DFT results

Q: What does r²SCAN give for PtPd3Ni2Si3 in Amm2?
A: The N(E) within ~0.4 eV of E_F is 0.211 states/eV per atom.

Q: What does PW91 give for spinel ZnFe2O4 in Fd-3m (remark: not the ground state)?
A: The N(E) within ~0.4 eV of E_F is 0.610 states/eV per atom, the spin polarization near E_F is 0.63 % and the highest spin magnetic moment among all atomic sites is 3.904 Bohr magnetons.
When it is measured, the ordered moment is 3 μB (single crystal, for Fe, 6 K, single-crystal neutron diffraction).

Q: What does SCAN give for hexagonal Ag2O in P-3m1?
A: The N(E) within ~0.4 eV of E_F is 0.542 states/eV per atom.

Task: estimate the PBE result for vanadium at a substitutional site in cobalt metal in Fm-3m (1 in every 27 substituted) (remark: doubtful).
Answer: N(E) within ~0.4 eV of E_F 1.135 states/eV per atom, spin polarization near E_F -66.75 %, net spin magnetisation per cell 40.85 Bohr magnetons and highest spin magnetic moment among all atomic sites 1.782 Bohr magnetons

Q: What does PBEsol give for neutral V_Si (4-fold site) in SrAuSi3 in I4mm (biaxially strained by +0.75% in the (001) plane (ordered-cell indices), supercell of 25 atoms)?
A: The N(E) within ~0.4 eV of E_F is 0.318 states/eV per atom.

Q: What does LAK give for neutral V_Co in Co3NiSi8 in Pm-3m (24-atom supercell)?
A: The N(E) within ~0.4 eV of E_F is 0.243 states/eV per atom.

Task: estimate the r²SCAN result for neutral C_i in Ta4Co2N in Fd-3m (28-atom supercell).
Answer: N(E) within ~0.4 eV of E_F 0.693 states/eV per atom, spin polarization near E_F -17.54 %, net spin magnetisation per cell 8.475 Bohr magnetons and highest spin magnetic moment among all atomic sites 1.288 Bohr magnetons

Q: What does rVV10 give for ScGe2InTe5 in P3m1?
A: The N(E) within ~0.4 eV of E_F is 0.275 states/eV per atom.

Task: estimate the PBEsol result for Rh3Co2Ru7 in P-62m.
Answer: N(E) within ~0.4 eV of E_F 1.098 states/eV per atom, spin polarization near E_F 1.69 %, highest spin magnetic moment among all atomic sites 0.512 Bohr magnetons and energy of mixing ΔE_mix (reference states: RhCo3 and RhRu3, both in space group P-6m2) 48.58 meV per atom

Q: What does PBE give for neutral N_i in δ3-molybdenum mononitride (32-atom supercell)?
A: The N(E) within ~0.4 eV of E_F is 0.429 states/eV per atom.

Task: estimate the LDA result for a neutral Ti vacancy (next to 3 C and 3 N) in Hf2Ti2CN3 in R3m (32-atom cell).
Answer: N(E) within ~0.4 eV of E_F 0.300 states/eV per atom

Q: What does MS2 give for Sb_Si in YNi2Si2 in I4/mmm (1 in every 10 substituted)?
A: The N(E) within ~0.4 eV of E_F is 0.539 states/eV per atom.

Task: estimate the PBE result for B9GeAl2Sb12 in Cm (well-separated dopants).
Answer: N(E) within ~0.4 eV of E_F 0.169 states/eV per atom

Task: estimate the LDA result for Bi_Ge (site 1 of 2) in SnGe2Sb2Te6 in Cm (1 in every 6 substituted) (remark: doubtful).
Answer: N(E) within ~0.4 eV of E_F 0.257 states/eV per atom

Task: estimate the PBEsol result for a neutral Al vacancy (next to 9 Al and 5 Ru) in Ru2Al3 in I4/mmm (45-atom cell).
Answer: N(E) within ~0.4 eV of E_F 0.388 states/eV per atom

Task: estimate the PBE+D3(BJ) result for Sb_W (site 1 of 3) in TaW3S4Se4 in P3m1 (1 in every 9 substituted).
Answer: N(E) within ~0.4 eV of E_F 0.272 states/eV per atom

Q: What does r²SCAN give for ZrTa2C3 in Immm?
A: The N(E) within ~0.4 eV of E_F is 0.269 states/eV per atom.

Q: What does PBEsol give for Pt_Mn (8-fold site) in Fe2CoMn2 in I4mm (1 in every 10 substituted)?
A: The N(E) within ~0.4 eV of E_F is 1.206 states/eV per atom, the spin polarization near E_F is 26.85 %, the net spin magnetisation per cell is 43.49 Bohr magnetons and the highest spin magnetic moment among all atomic sites is 2.410 Bohr magnetons.

Q: What does WC give for La_Ba in Ba2YCu3O8 in P4/mmm (1 in every 4 substituted)?
A: The N(E) within ~0.4 eV of E_F is 0.419 states/eV per atom.

Task: estimate the PBE result for neutral V_W in HfWC in P3m1 (27-atom supercell).
Answer: N(E) within ~0.4 eV of E_F 0.480 states/eV per atom

Task: estimate the PBE result for Ga4AlZn3 in Imm2.
Answer: N(E) within ~0.4 eV of E_F 0.289 states/eV per atom and energy of mixing ΔE_mix (reference states: GaAl and GaZn, both in space group Aem2) -1.717 meV per atom

Q: What does PBE give for a neutral O interstitial in tetragonal LaC2 in I4/mmm (24-atom cell)?
A: The N(E) within ~0.4 eV of E_F is 0.272 states/eV per atom.

Task: estimate the r²SCAN result for CaPd2As2 in I4/mmm.
Answer: N(E) within ~0.4 eV of E_F 0.391 states/eV per atom

Q: What does PBE give for Hf3Ge2 in P4/mbm?
A: The N(E) within ~0.4 eV of E_F is 0.641 states/eV per atom.